NiLiP2O7 [C2, monoclinic], -1.6% (100) biaxial strain; HSEsol; net spin moment 0.1 μB/atom
LiGa3 [Pm-3m, cubic], -1.6% (111) biaxial strain; LDA; lowest Γ-point phonon frequency excluding acoustic modes (imaginary reported as negative) 95.08 cm⁻¹
Cu2WTi [P4mm, tetragonal]; PBEsol; V/N 14 A^3/atom
Zn2TlNaF6 [Pmm2, orthorhombic], under 5 GPa pressure; WC; calculated minimum direct band gap 4.215 eV
NaLaSn2O6 [I-42m]; mBJ (remark: doubtful); directional harmonic mean hole mass ⟨1/mh*⟩⁻¹ 2.181 mₑ
cubic diamond (C); GFN1-xTB (tight binding); calculated minimum direct band gap 6.040 eV [lab value: smallest direct gap 7.3 eV (ultraviolet reflectance with Kramers-Kronig analysis)]
Mn3Mg2LiO8 [R3m, rhombohedral], -3.6% biaxial strain in (0001), no Poisson relaxation; PBEsol; net spin moment 0.6 μB/atom
hexagonal CdTe, under 0.5 GPa pressure; PBEsol; a 4.573 Å; lattice parameter c 7.502 Å; crystallographic density Dx 5.866 g cm⁻³; average nearest-neighbor distance 2.804 Å; minimum first-shell coordination distance d_min of Cd 2.804 Å; maximum distance from Cd to its first-shell neighbors 2.808 Å [lab value: CdTe (hexagonal, P63mc) at ambient pressure: a = 4.57, c = 7.47 Å; CdTe (wurtzite, P63mc) at ambient pressure: density 5.9 g/cm³ (300 K)]
rock-salt SrSe [Fm-3m, cubic]; PBEsol; formation energy per atom -2.1 eV/atom [lab value: formation enthalpy -385.8 kJ/mol (298 K)]
H4FeO2Cl2 [C2/m, monoclinic], +1% (010) biaxial strain; HSE06; largest single-site spin moment (m_max) 3.410 Bohr magnetons
Na2Mn3VO8 [R-3m], at 2 GPa; PBEsol; net spin moment 0.7 μB/atom
AlScYN3 [P3m1, trigonal], -0.8% (10-10) biaxial strain; PBEsol (remark: doubtful: the gap is so narrow that the bands may be inverted); directional harmonic mean hole mass ⟨1/mh*⟩⁻¹ 0.425 mₑ
AlCuRu2 [Pmn2_1, orthorhombic], +1.5% (001) biaxial strain; PBEsol; V/N 13 A^3/atom
SnHf2SiO8 [Cmm2]; r2SCAN+rVV10; electron band mass 0.64 mₑ
Ni3PdCo2Mn2 [Pmm2, orthorhombic]; WC; net spin moment 1.3 μB/atom
Sr2MoVO6 [P4/mmm]; PBE (remark: doubtful: it includes the strain energy of another functional's geometry); formation energy per atom -2.5 eV/atom